Task: estimate the r2SCAN+U result for PdCoSr3O5 [C2/c].
Answer: formation energy -2.3 eV per atom

Task: estimate the PBE result for L21 AlTiPd2.
Answer: net magnetic moment 0.0 μB per atom

Q: What does r2SCAN+U give for MoMnCuO5 [C2/c]?
A: The calculated band gap is 0.7 eV.

Task: estimate the HSE06 result for NiOsO4 [Cmmm].
Answer: band gap by HSE06 0.00 eV

Task: estimate the r2SCAN result for P2TeO7 [P2_1].
Answer: density 3.22 g/cm³, energy above competing phases -16 meV/atom and cohesive energy 4.79 eV/atom

Task: estimate the r2SCAN result for Ba2AsP5 [Cm].
Answer: formation energy -0.8 eV per atom

Task: estimate the r2SCAN result for BiScO3 [R-3].
Answer: volume 16 Å³ per atom
Measurements on BiScO3 (C2) find a volume of 13.73 Å³/atom (diffraction).

Task: estimate the HSE06 result for perovskite VTbO3 [Pnma].
Answer: formation energy -3.3 eV per atom